Simulation summary

At the rVV10 level, InSbSeTe2 (space group C2/m) (+3% uniaxial strain along [010]) shows a lattice constant a of 19.71 Å, a b of 4.391 Å, a cell parameter along the c axis of 7.393 Å, a ρ_calc of 5.969 g/cm³, a ⟨dNN⟩ of 2.901 Å and a minimum distance from Se to its nearest neighbors of 2.831 Å.
According to PET-MAD-S 1.6 (machine-learned potential), YTi2N3 (space group I4/mmm) has a Voigt–Reuss–Hill shear modulus of 145.9 GPa, an E_VRH of 352.2 GPa, a stiffness matrix element C11 of 388.0 GPa, a stiffness matrix element C12 of 151.2 GPa, a stiffness matrix element C13 of 84.92 GPa and a stiffness matrix element C33 of 388.1 GPa.
As measured, TeO3 (R-3c) has a volume of 11.35 Å³/atom (diffraction). At the SG4 level, β-TeO3 shows a cell volume per atom of 11.7 Å³ per atom.
At the MACE-MPA-0 (machine-learned potential) level, ordered HgSe0.75S0.25 (space group Amm2) (at p = 3 GPa) shows a cell volume per atom of 29.4 Å³ per atom.
At the SevenNet-0+D3(BJ) (machine-learned potential) level, CdAu2SiSe2Te2 (space group C2) (remark: without LO-TO splitting) shows a maximum zone-center phonon frequency (no LO-TO splitting) of 385 1/cm.
At the DFT-r2SCAN level, yttrium iron zinc carbide (Y2FeZnC) (space group P4/mmm) (uniaxial strain ε = +2.4% along [110]) (remark: without LO-TO splitting) shows a maximum zone-center phonon frequency (no LO-TO splitting) of 720 1/cm.
At the optPBE-vdW level, calcium nickel boride (CaNi3B) (space group P4mm) shows a ΔHf of -0.27 eV per atom.
According to SevenNet-l3i5+D3(BJ) (machine-learned potential), CuAcSeO6 (space group P312) has a cell volume per atom of 12.7 Å³ per atom.
According to PET-OMat-S (machine-learned potential), ordered In0.5Ga0.5P0.5Sb0.5 (space group P3m1) (-2% equibiaxial strain in (0001)) has an energy relative to the unstrained structure of 4.917 meV atom⁻¹ and an average in-plane stress (tensile positive) of -1.387 GPa.
According to PBEsol+U, Ba2HfOS3 (space group Immm) (remark: without LO-TO splitting) has a maximum zone-center phonon frequency (no LO-TO splitting) of 386 1/cm.
According to DFT-r2SCAN, Al2InBN4 (space group P-42m) (at p = 10 GPa) has a calculated lowest direct bandgap of 2.765 eV.
At the DFT-PBEsol level, Mg3Zn4Se7 (space group R3m) shows a cell volume per atom of 23.9 Å³ per atom.
According to DFT-r2SCAN, ordered Rb0.5K1.5O (space group P-4m2) has an effective mass of electrons of 0.40 m_0.
According to HISS+SOC, Cs2AgAuTiS4 (space group C222) has a cell volume per atom of 27.9 Å³ per atom.
According to DFT-r2SCAN, the Rh-Cu-Ag compound RhCu2Ag2 (space group C2/m) has a cell volume per atom of 14.3 Å³ per atom.
At the WC level, LaRu2Al2 (space group I4/mmm) shows an electronic density of states near the Fermi level (within about 0.2 eV) of 0.552 states/eV per atom.
At the DFT-r2SCAN level, yttrium indium sulfide (YInS2) (space group R-3m) shows an effective mass of electrons of 1.09 m_0.
According to PBEsol+D3(BJ), B2NP (space group Pmn2_1) (at p = 3 GPa) has a cell volume per atom of 8.4 Å³ per atom.
At the DFT-r2SCAN level, Zn2Pt2IrNiTa2 (space group C222) shows a ρ_calc of 16.09 g/cm³, a ⟨dNN⟩ of 2.698 Å, a lattice constant a of 5.625 Å, a b of 7.388 Å, a cell parameter along the c axis of 5.630 Å and a mean bond length at the Ir site for 12-fold coordination of 2.755 Å.
According to DFT-PBEsol, potassium gold phosphide (K3Au3P2) (space group R-3m) (remark: doubtful) has a static relative permittivity of 15.9.
At the PET-OMAD-S (machine-learned potential) level, the La-Sc-Ga compound LaSc2Ga3 (space group P4/mmm) (+1.6% equibiaxial strain in (001)) (remark: without LO-TO splitting) shows a maximum zone-center phonon frequency (no LO-TO splitting) of 214 1/cm.
At the DFT-PBEsol level, Al3Ga3P2As4 (space group P3m1) shows an effective mass of electrons of 0.15 m_0.
According to vdW-DF-C09, the Ti-W-Al compound Ti3WAl2 (space group P4/mmm) has a cell volume per atom of 16.0 Å³ per atom.
According to DFT (LDA), B2 AlNi (+4.5% shear deformation between [110] and [001]) (remark: without LO-TO splitting) has a maximum zone-center phonon frequency (no LO-TO splitting) of 343 1/cm.